AgZnGaS3 in Cm, -2% biaxial strain in the (001) plane; mBJ; calculated minimum direct energy gap: 2.077 eV
Hf2MoCo6Al3 in P4/mmm; PBEsol; spin polarization near the Fermi level: 1.95 %
UCdO4 in R-3m, +3% biaxial strain in the (0001) plane; PBEsol; directionally averaged hole effective mass (harmonic mean): 1.675 m₀; E<sub>strain</sub>: 13.08 meV per atom; mean in-plane normal stress in the tension-positive convention: 5.264 GPa
Ca<sub>6</sub>SnSiO<sub>2</sub> in Fm-3m, #225; r2SCAN; volume per atom: 21.7 A^3/atom
CsRbMgCrH<sub>6</sub> in P3m1, #156, spins ferromagnetic; PBEsol+SOC; maximum local spin moment: 1.917 Bohr magnetons; largest single-atom μ<sub>orb</sub> (magnitude): 0.005 Bohr magnetons
WNiP in P-62m, #189, -2.4% uniaxial strain along [0001]; r2SCAN; mean strain normal to the load axis: 0.851 %
Ir<sub>4</sub>HgGa<sub>3</sub> in P4/mmm, #123; r2SCAN; average DOS within approximately ±0.2 eV of the Fermi level: 0.376 states/eV per atom
TlSe-type InGaSe<sub>2</sub> in I4/mcm, #140, started as I4cm; r2SCAN; average DOS within approximately ±0.4 eV of the Fermi level: 0.123 states/eV per atom; energy per atom referenced to the I4/mcm structure: -46.94 meV per atom
Hg2CdO3 in Cmc21; r2SCAN; wavenumber of the lowest-lying optical phonon at the Brillouin zone centre (negative if imaginary): 31.43 1/cm
Ba3WO6 in Fm-3m, at 15 GPa; HSE06; calculated E<sub>g</sub>: 4.00 eV
Zn<sub>2</sub>STe in I-42d, #122; PBEsol; calculated minimum direct energy gap: 1.448 eV
Rb<sub>4</sub>ZrTiAs<sub>4</sub> in I222, #23; PET-OMat-S (machine-learned potential); volume per atom: 36.7 A^3/atom
WCo<sub>7</sub> in I4/mmm, #139; v2-sregTM; net magnetization: 0.99 Bohr magnetons per atom
HfNb<sub>3</sub>Pt<sub>4</sub>Si<sub>4</sub> in Pm, #6; PET-OMat-S (machine-learned potential); volume per atom: 15.6 A^3/atom
MgCd<sub>3</sub>S<sub>2</sub>Se<sub>2</sub> in R3m, #160, +3% biaxial strain in the (0001) plane; PBEsol; calculated E<sub>g</sub>: 0.17 eV
In3AlP4 in R-3m, -1.5% uniaxial strain along [0001]; HSE06; calculated E<sub>g</sub>: 0.00 eV; vs measured: In3AlP4 (alloy, P63mc): band gap 2.05 eV (nanostructure, 300 K, cathodoluminescence)
SrRuAs in P4/nmm, #129; r2SCAN+D3(BJ) (remark: without LO-TO splitting); highest Γ-point phonon frequency: 270 1/cm
Mo<sub>3</sub>Sb in Pm-3n, #223, +3% biaxial strain in the (001) plane; LDA; average DOS within approximately ±0.2 eV of the Fermi level: 0.772 states/eV per atom
Tl<sub>2</sub>Cu<sub>2</sub>ZrSe<sub>4</sub> in C2/m, #12; r2SCAN; calculated density: 7.360 g/cc; average nearest-neighbor distance: 2.643 Å; lattice parameter along the a axis: 14.38 Å; unit cell dimension b: 3.923 Å; c lattice constant: 7.962 Å; angle between the a and c axes of the conventional cell: 108.7 °
Sc2OsAg in P4/mmm; vdW-DF-cx; average DOS within approximately ±0.2 eV of the Fermi level: 0.476 states/eV per atom; Fermi-surface average of v<sub>F</sub>: 5.386 10⁵ m/s
Ti<sub>3</sub>IrPd<sub>2</sub>Ge<sub>2</sub>Si in Amm2, #38; SevenNet-l3i5 (machine-learned potential); formation energy from the elements: -0.78 eV atom⁻¹
Sc<sub>4</sub>ZrSe in C2/c, #15; MACE-MPA-0 (machine-learned potential); formation energy from the elements: -0.40 eV atom⁻¹
WCu<sub>4</sub> in I4/m, #87; r2SCAN; average DOS within approximately ±0.2 eV of the Fermi level: 0.648 states/eV per atom
Fe<sub>7</sub>Ni<sub>2</sub> in P-31m, #162; HISS; volume per atom: 12.7 A^3/atom